DFT results

| compound | symmetry | case | method | remark | atomic volume [Å^3/atom] | measured |
|---|---|---|---|---|---|---|
| SnGe3Se4 | Pm | - | LDA | - | 22.8 | - |
| calcite-type NiCO3 | - | - | PBE | not the ground state | 9.2 | volume = 9.05 Å³/atom (diffraction) |
| Mg3Ir | P63/mmc | +3% (0001) biaxial strain | PBEsol | - | 19.2 | unstrained Mg3Ir (P63/mmc): volume = 18.43 Å³/atom (diffraction) |
| ZnTe | F-43m | +1.5% uniaxial strain along [110] | r2SCAN | - | 28.5 | unstrained ZnTe (F-43m): volume = 28.22 Å³/atom (diffraction) |